Simulation summary

AlCoCu4Li2Cs4F24 [P1, triclinic]; r2SCAN+U; formation energy: -2.49 eV/atom
LiFeAs (lithium iron arsenide) [P4/nmm, tetragonal], (001) facet; DFT (r2SCAN); surface energy: 0.37 J/m2
VYSi [Pnma, orthorhombic], double counting: fixed, bands: pbesol, kelvin: 600; PBEsol+DMFT at 600 K with a fixed double counting, paramagnetic; paramagnet's gap by DMFT: 0.0 eV; mass enhancement by DMFT: 2.57; electronic heat capacity coefficient γ by DMFT, per formula unit: 23.2 mJ/(mol K²); paramagnet's largest lasting local moment along one axis by DMFT: 1.43 μB; largest instantaneous local moment along one axis by DMFT: 2.35 μB
Mn2Ta Laves phase; DFT (r2SCAN); formation energy: -0.10 eV/atom [expt.: formation enthalpy -43.51 kJ/mol, or -0.1503 eV/atom (C14 Laves, MgZn2-type, high-temperature direct synthesis calorimetry)]
IrYB [P2_1/c, monoclinic]; DFT (r2SCAN); volume: 16.6 Å³/atom
Ta2NbN5 [Cmcm]; DFT (r2SCAN); bulk modulus: 253 GPa
rock-salt CaS [Fm-3m], (100) surface; DFT (r2SCAN); ionization potential: 5.07 eV
TiMg3Se5 [P2_1/m, monoclinic]; r2SCAN+rVV10; density: 4.46 g/cm³; cohesive energy: 4.04 eV/atom; states at Fermi level: 0.031 per eV per atom